Calculated properties

Ag2GeS3 (space group Cc, no. 9) was studied in HSE06, where its calculated E_gap equals 1.36 eV. Experiment gives Ag2GeS3 (Cmc21) an optical gap of 2.04 eV (extrapolated as for an indirect gap, at an unstated temperature, by diffuse reflectance, on a polycrystalline sample).
Cu8Ga (space group I4/mmm, no. 139) was studied in HSE06, where its E_form equals -0.06 eV atom⁻¹.
Within CAM-B3LYP, ordered In0.25Al0.75Sb0.75As0.25 (space group P3m1, no. 156) ((11-20)-plane biaxial strain: +2%, cell clamped out of plane) (remark: doubtful: the cell isn't fully relaxed) is found to have a strain energy of 5.670 meV atom⁻¹ and a mean in-plane stress (negative in compression) of 2.242 GPa.
InAlWO6 (space group P-31c) (+1.2% biaxial strain in the (11-20) plane) was studied in PBEsol (remark: doubtful), where its harmonic mean of the directional hole effective masses equals 1.934 mₑ.
SrAl2PbO6 (space group R32) was studied in optB88-vdW (remark: doubtful: the gap is so narrow that the bands may be crossed or inverted), where its calculated E_gap equals 0.02 eV.
Mg4Pt2PdAg (space group R-3m, no. 166) was studied in SOGGA11, where its electronic density of states near the Fermi level (within about 0.2 eV) equals 0.337 states/eV per atom.
Within MS2, Pd2Ge (space group P6_3/mmc, no. 194) is found to have a calculated E_gap of 0.00 eV.
Within r2SCANh, calcium orthogermanate (space group I4/mmm, no. 139) (external pressure of 16 GPa) is found to have a calculated E_gap of 5.92 eV.
MgHgZn2O4 (space group I-42m) was studied in PBEsol, where its crystal density equals 6.690 g/cm3, its mean nearest-neighbor separation equals 2.006 Å, its unit-cell parameter a equals 4.708 Å, its lattice parameter c equals 9.401 Å and its mean distance d_avg of the 4 nearest atoms from the Hg site equals 2.245 Å.
Zr2C (space group P-3m1) was studied in RPA@r2SCAN, where its E_form equals -0.68 eV atom⁻¹.
Within PBEsol, Fe4CoNi2 (space group Fmm2) is found to have a total magnetic moment per atom of 1.82 μ_B/atom.
C6Al2Cl10N2S4 (space group P-1, no. 2) was studied in LDA (remark: doubtful), where its harmonic mean of the directional hole effective masses equals 2.575 mₑ.